Calculations on YSc2In3N6 in P3m1 with LDA yield a harmonic average of the effective mass of holes over crystal directions of 0.404 m_e.

With r2SCAN, we obtain for Ti2CrPt in Fm-3m (on the lattice of Ti2MoPt) (remark: doubtful) a density of states N(E) averaged over approximately E_F ± 0.2 eV of 0.246 states/eV per atom.

Calculations on ordered In0.75Ga0.25N in No. 215 (biaxially strained by +3.6% in the (110) plane) with PET-OMat-S+D3(BJ) (machine-learned potential) yield an energy relative to the unstrained structure of 30.65 meV atom⁻¹ and an average in-plane stress (σ_xx + σ_yy)/2 (tensile > 0) of 9.039 GPa.

Calculations on a free-standing 2D crystal of GeSnS2Se2 with BLYP yield an ionization energy of 5.88 eV.

Calculations on IrNiGe in No. 194 with PBE yield a density of states N(E) averaged over approximately E_F ± 0.2 eV of 0.515 states/eV per atom.

Calculations on rutile tungsten dioxide in No. 136 with optB88-vdW yield a density of states N(E) averaged over approximately E_F ± 0.2 eV of 0.306 states/eV per atom.

With PW91, we obtain for Cd5Ga3 in Pmmm (+3% biaxial strain in the (010) plane) a density of states N(E) averaged over approximately E_F ± 0.2 eV of 0.353 states/eV per atom.

Calculations on Ge2ZrNbO6 in No. 123 with PBE (remark: doubtful: it includes the strain energy of another functional's geometry) yield a ΔE_f of -2.04 eV per atom.

Calculations on a free-standing 2D crystal of ordered W0.5Mo0.5Te2 (uniaxially strained by +3% along a shortest lattice vector) with HSE03 (remark: doubtful: the k-points may have missed a band edge, or a crossing of bands) yield a conduction band minimum below the vacuum level of 3.82 eV.

Calculations on Ba2GaFeO4F2 in No. 139 with CHGNet 0.3.0 (machine-learned potential) yield a mean atomic volume of 13.6 A^3/atom.

Calculations on α-NaVO3 in C2/c (+1% biaxial strain in the (100) plane) with PBEsol yield a longest O–X distance (X = first-shell neighbor) of 1.804 angstrom and a (100) out-of-plane strain of -0.933 %.

With GFN1-xTB (tight binding), we obtain for Ga3Al4PAs6 in No. 8 (biaxially strained by -2% in the (100) plane) an energy relative to the unstrained structure of 7.243 meV atom⁻¹ and an average in-plane stress (σ_xx + σ_yy)/2 (tensile > 0) of -2.635 GPa.

With rVV10, we obtain for ordered GeS0.5Se0.5 in No. 31 a lowest optical phonon frequency at Γ (imaginary shown as negative) of 30.36 cm-1.

Calculations on TiNbFe4 in No. 216 (lattice parameters set to ZrNbFe4 values) with PBE (remark: doubtful) yield a density of states N(E) averaged over approximately E_F ± 0.2 eV of 1.203 states/eV per atom, a spin polarisation near the Fermi level of -25.42 % and a largest atomic spin magnetic moment of 1.820 Bohr magnetons.

Calculations on Hf2GeO6 in No. 71 with PBE yield a computed band gap of 0.83 eV.

With LAK, we obtain for PbWO5 in No. 107 (remark: doubtful: it includes the strain energy of another functional's geometry) a ΔE_f of -1.51 eV per atom.

Calculations on ordered Zr0.6Hf0.4Se2 in No. 139 (pressure: 1.5 GPa) with PET-MAD-S 1.6 (machine-learned potential) yield a mean atomic volume of 23.2 A^3/atom.

Calculations on SnSrHf2O6 in No. 38 with PBE yield a ΔE_f of -2.87 eV per atom.

With PET-OMat-S (machine-learned potential), we obtain for PdNiSi in F-43m a stiffness matrix element C11 of 162.7 GPa, a stiffness matrix element C12 of 147.2 GPa and a stiffness matrix element C44 of -7.93 GPa.

With PBEsol, we obtain for a sheet of ZrSe2 an average in-plane Young's modulus of the sheet of 64.22 N/m.

Calculations on scandia in No. 12 (uniaxially strained by -3.6% along [001]) with r2SCAN yield a longest Sc–X distance (X = first-shell neighbor) of 2.376 angstrom and an average lateral strain of 0.796 %.

With PET-OMat-S (machine-learned potential), we obtain for Zr3Mo4CrN8 in P3m1 (-0.8% uniaxial strain along [0001]) a mean atomic volume of 10.8 A^3/atom.

With PBE, we obtain for Co4AlSiO8 in F-43m (+2.4% uniaxial strain along [111], other dimensions held) a computed band gap of 0.00 eV.

With r2SCAN+D3(BJ), we obtain for SnSSe in P63mc (+1.6% biaxial strain in the (0001) plane, other dimensions held) a computed band gap of 0.80 eV. Experimentally, SnSSe (alloy, P-3m1) has a band gap of 1.59 eV (nanostructure, diffuse reflectance).